* LaW2Ge2C (space group P4/mmm): r2SCAN volume 17.0 A^3/atom
* YSnAs2 (space group P4/mmm): PET-OMAD-S (machine-learned potential) volume 24.0 A^3/atom
* Pd5In (space group P-62m): optB88-vdW volume 16.0 A^3/atom
* AlSbO3 (space group R3m): PBEsol volume 11.2 A^3/atom
* ordered Sn0.125Si0.875 (space group Pmm2): LDA volume 21.3 A^3/atom
* MoCo2Al3 (space group P4/mmm): PBEsol volume 12.5 A^3/atom
* MoNiSi2 (space group Cm): PBEsol volume 12.7 A^3/atom
* ordered Sn0.5Ge0.4Si0.1 (space group Imm2): BLYP volume 31.8 A^3/atom
* chalcopyrite CuGaSe2 (space group I-42d), +1.5% biaxial strain in the (110) plane: PBEsol volume 21.9 A^3/atom; vs expt.: unstrained CuGaSe2 (I-42d): volume = 21.76 Å³/atom (293 K, diffraction)
* B2 strontium oxide: N12 volume 14.7 A^3/atom; vs expt.: SrO (Fm-3m): volume = 17.18 Å³/atom (diffraction)
* PdAu3N (space group Pm-3m): PBEsol volume 15.2 A^3/atom
* Lu3CuO6 (space group P-1), +1% uniaxial strain along [100]: r2SCAN volume 12.2 A^3/atom
* ordered Si0.5Ge0.375Sn0.125 (space group Cm): r2SCAN volume 23.5 A^3/atom
* Ba2Co2Zn (space group R-3m): SevenNet-0 (machine-learned potential) (remark: doubtful: it relaxed to a cell whose proportions differ from the given one's by over 8%) volume 34.0 A^3/atom
* ordered Cd0.5Zn0.5S (space group R3m), -2.4% uniaxial strain along [0001]: Stillinger-Weber (force field) volume 21.9 A^3/atom
* ordered Cd0.25Hg0.5Zn0.25S (space group P3m1): r2SCAN volume 24.2 A^3/atom
* SrLaAgSe3 (space group C2/m): PBEsol volume 26.9 A^3/atom
* ordered Ge0.5Si2.5N4 (space group F-43m), -1.6% uniaxial strain along [111]: HSE06 volume 8.3 A^3/atom
* zinc-blende SiGe (space group F-43m), +3.6% uniaxial strain along [001]: MS2 volume 21.8 A^3/atom
* Mg6La4CdAg (space group Fmm2): BEEF-vdW volume 28.0 A^3/atom
* LiNbO3 (lithium niobate) (space group P4mm): PBEsol volume 12.4 A^3/atom; vs expt.: LiNbO3 (R3c): volume = 10.62 Å³/atom (300 K, diffraction)
* Al5InAs6 (space group P-31m): r2SCAN volume 19.0 A^3/atom
* Sc3CuNi2 (space group P4/mmm): PBEsol volume 15.7 A^3/atom
* Ag2PbS3 (space group Cmc21): HSE06 volume 25.7 A^3/atom
* LiZnH3 (space group R-3c): HISS volume 9.6 A^3/atom
* ordered Mg0.25Cd0.75S (space group C2/m): PET-OMat-S (machine-learned potential) volume 20.1 A^3/atom
* Cs2PdH4 (space group P42/mnm), +3.6% uniaxial strain along [001]: optB88-vdW volume 23.9 A^3/atom
* InGa6P7 (space group R3m): r2SCAN volume 21.0 A^3/atom
* Na2Pt (space group Fm-3m): r2SCAN volume 25.2 A^3/atom
* Cr3Si-type Nb3Rh, -0.75% biaxial strain in the (001) plane: r2SCAN+SOC volume 16.9 A^3/atom; vs expt.: unstrained Nb3Rh (Pm-3n): volume = 16.73 Å³/atom (diffraction)
* 33R-silicon carbide (space group R3m): PET-OMat-S (machine-learned potential) volume 10.5 A^3/atom; vs expt.: SiC (P3m1): volume = 10.35 Å³/atom (diffraction)
* Ca2InCuP2 (space group P-6m2): r2SCAN+SOC volume 21.6 A^3/atom